Q: What does r²SCAN give for Pd3TlH [Pm-3m]?
A: The average volume per atom is 13.7 Å³/atom.

Task: estimate the GGA-PBEsol result for BaCN₂ (barium carbodiimide) [P6₃/mmc].
Answer: average volume per atom 19.9 Å³/atom

Q: What does GGA-PBE give for LiRuGaAl intermetallic [F4̄3m]?
A: The average volume per atom is 13.8 Å³/atom.

As measured, KNO3 (R3m) has a volume of 15.53 Å³/atom (298 K, diffraction).
Task: estimate the r²SCAN result for KNO₃ (nitrate of potash) [C2/c].
Answer: average volume per atom 15.6 Å³/atom